Ga2Al2N3As [No. 35]
functional: DFT-PBEsol
shear modulus (Hill average): 73.79 GPa
Young's modulus (Hill average): 188.5 GPa
Poisson's ratio (Hill average): 0.278
Vickers hardness (empirical estimate): 11.14 GPa
longitudinal speed of sound in a polycrystal: 7.061 km/s
transverse speed of sound in a polycrystal: 3.918 km/s

Ga4Al2Sb3P3 [P3m1]
functional: PET-OMAD-S (machine-learned potential)
shear modulus (Hill average): 29.82 GPa
Young's modulus (Hill average): 76.78 GPa
elastic constant C11: 97.11 GPa
elastic constant C12: 43.21 GPa
elastic constant C13: 32.88 GPa
elastic constant C33: 132.1 GPa

HfTiSi2O8 [No. 119]
functional: PET-OMAD-S (machine-learned potential)
shear modulus (Hill average): 107.0 GPa
Young's modulus (Hill average): 277.4 GPa
highest zone-centre vibration of the computed cell: 1045 cm⁻¹
energy of mixing from HfSiO4 and TiSiO4 in the I41/amd structure: 15.75 meV/atom
Poisson's ratio (Hill average): 0.296
longitudinal speed of sound in a polycrystal: 8.150 km/s

Ir5Pt [Cmmm]
functional: PET-MAD-S 1.6 (machine-learned potential)
shear modulus (Hill average): 169.9 GPa
Young's modulus (Hill average): 423.1 GPa
Poisson's ratio (Hill average): 0.245
longitudinal speed of sound in a polycrystal: 4.760 km/s
transverse speed of sound in a polycrystal: 2.765 km/s
elastic Debye temperature: 375.5 K

Cd4BeSe2Te3 [No. 44]
functional: DFT-PBEsol
shear modulus (Hill average): 17.30 GPa
Young's modulus (Hill average): 46.40 GPa
Poisson's ratio (Hill average): 0.341
longitudinal speed of sound in a polycrystal: 3.546 km/s
transverse speed of sound in a polycrystal: 1.742 km/s

ZrTi2TaGe2 [P4mm]
functional: PET-OMat-S (machine-learned potential)
shear modulus (Hill average): 64.28 GPa
Young's modulus (Hill average): 167.4 GPa
elastic constant C11: 182.1 GPa
elastic constant C12: 139.2 GPa
elastic constant C13: 88.10 GPa
elastic constant C33: 280.8 GPa

Cu2B2STeSe2 [No. 5]
functional: PET-MAD-S 1.6 (machine-learned potential)
shear modulus (Hill average): 48.30 GPa
Young's modulus (Hill average): 123.2 GPa
highest zone-centre vibration of the computed cell: 585.5 cm⁻¹
energy of mixing from Cu2B2SSe3 and Cu2B2STe3 in the C2 structure: 12.08 meV/atom
Poisson's ratio (Hill average): 0.275
longitudinal speed of sound in a polycrystal: 5.267 km/s

KGeSb [P3m1]
functional: PET-MAD-S 1.6+D3(BJ) (machine-learned potential)
shear modulus (Hill average): 17.14 GPa
Young's modulus (Hill average): 43.17 GPa
elastic constant C11: 61.02 GPa
elastic constant C12: 14.10 GPa
elastic constant C13: 20.16 GPa
elastic constant C33: 41.11 GPa

Al5P2AsBi2 [No. 119]
functional: DFT-PBEsol
shear modulus (Hill average): 32.08 GPa
Young's modulus (Hill average): 82.32 GPa
elastic constant C11: 116.5 GPa
elastic constant C12: 27.38 GPa
elastic constant C13: 47.97 GPa

Pb2SeS [No. 123]
functional: DFT-PBEsol
shear modulus (Hill average): 30.64 GPa
Young's modulus (Hill average): 77.84 GPa
highest zone-centre vibration of the computed cell: 104.5 cm⁻¹
energy of mixing from PbSe and PbS in the Fm-3m structure: 13.16 meV/atom
Poisson's ratio (Hill average): 0.270
longitudinal speed of sound in a polycrystal: 3.481 km/s

titanium platinum germanide TiPtGe [No. 194]
functional: PET-OMAD-S (machine-learned potential)
shear modulus (Hill average): 59.36 GPa
Young's modulus (Hill average): 159.9 GPa
elastic constant C11: 298.2 GPa
elastic constant C12: 182.2 GPa
elastic constant C13: 106.7 GPa
elastic constant C33: 222.1 GPa

sodium lithium antimonide NaLi2Sb [No. 160]
functional: PET-OMat-S (machine-learned potential)
shear modulus (Hill average): 13.12 GPa
Young's modulus (Hill average): 31.50 GPa
elastic constant C11: 61.65 GPa
elastic constant C12: 11.42 GPa
elastic constant C13: 1.74 GPa
elastic constant C33: 24.27 GPa

fluorite CaF2
functional: DFT-PBEsol
shear modulus (Hill average): 42.12 GPa
Young's modulus (Hill average): 108.9 GPa
elastic constant C11: 166.5 GPa
elastic constant C12: 48.23 GPa
elastic constant C44: 33.47 GPa
Poisson's ratio (Hill average): 0.293
experiment: shear modulus 42 GPa (cubic, 293 K, polycrystal average from single-crystal data), Young's modulus 110 GPa (295.5 K, Hill average of single-crystal constants), C11 165 GPa (fluorite, single crystal, 298 K), C12 47 GPa (single crystal, 298 K), C44 33.8 GPa (298 K, ultrasonic pulse superposition), Poisson's ratio 0.29 (cubic, polycrystal, 293 K)

lithium gold hydride LiAuH2 [No. 166]
functional: MACE-MPA-0 (machine-learned potential)
shear modulus (Hill average): 17.38 GPa
Young's modulus (Hill average): 43.37 GPa
elastic constant C11: 37.68 GPa
elastic constant C12: 14.34 GPa
elastic constant C13: 19.79 GPa
elastic constant C33: 102.9 GPa

PbZnSn2Se4 [C2/m]
functional: DFT-PBEsol
shear modulus (Hill average): 16.86 GPa
Young's modulus (Hill average): 45.27 GPa
Poisson's ratio (Hill average): 0.343
longitudinal speed of sound in a polycrystal: 3.199 km/s
transverse speed of sound in a polycrystal: 1.565 km/s
elastic Debye temperature: 179.2 K

SbP5 [No. 8]
functional: PET-MAD-S 1.6+D3(BJ) (machine-learned potential)
shear modulus (Hill average): 21.68 GPa
Young's modulus (Hill average): 51.53 GPa
Poisson's ratio (Hill average): 0.189